Simulation summary

DFT-r2SCAN run on MoEu₂O₆ (C2/c, No. 15) finished: bulk modulus = 110 GPa
DFT (LDA) run on MoTa₅Te₄ (Cmmm, No. 65) finished: bulk modulus = 71 GPa
r2SCAN+rVV10 run on Co₂MoHfSi₂ (P2₁/m, No. 11) finished: bulk modulus = 227 GPa
r2SCAN+rVV10 run on SnHo₂Na₂Ge₃Te₈ (Pm, No. 6) finished: bulk modulus = 29 GPa
DFT-r2SCAN run on ZnNa₂SiSe₄ (I-42m, No. 121) finished: bulk modulus = 31 GPa
r2SCAN+rVV10 run on CuCaSbS₃ (Pmn2₁, No. 31) finished: bulk modulus = 38 GPa
r2SCAN+rVV10 run on YCI (C2/m, No. 12) finished: bulk modulus = 31 GPa [measured: bulk modulus = 37 GPa (layered monoclinic C2/m, 300 K, neutron powder diffraction under pressure)]
DFT-r2SCAN run on Sc5Ti2Al13 (P4/mmm) finished: bulk modulus = 92 GPa
DFT-r2SCAN run on Mo₃P₄O₁₄ (P-1, No. 2) finished: bulk modulus = 86 GPa
r2SCAN+rVV10 run on Mg₃K₂Cs₂F₁₀ (Cmce, No. 64) finished: bulk modulus = 42 GPa
DFT-r2SCAN run on CoNi2Pt (P4/mmm) finished: bulk modulus = 215 GPa
DFT-r2SCAN run on Au₂Pt₄NiCo₂ (C2/m, No. 12) finished: bulk modulus = 191 GPa
DFT-r2SCAN run on Hf2Bi2N (P-3m1) finished: bulk modulus = 45 GPa
DFT-r2SCAN run on NiAs-type PdTe finished: bulk modulus = 105 GPa
DFT-PBEsol run on Ta₃TiLa₂N₈ (Cm, No. 8) finished: bulk modulus = 235 GPa
DFT-PBEsol run on AgLa₂Sb₃O₁₁ (Pn-3, No. 201) finished: bulk modulus = 126 GPa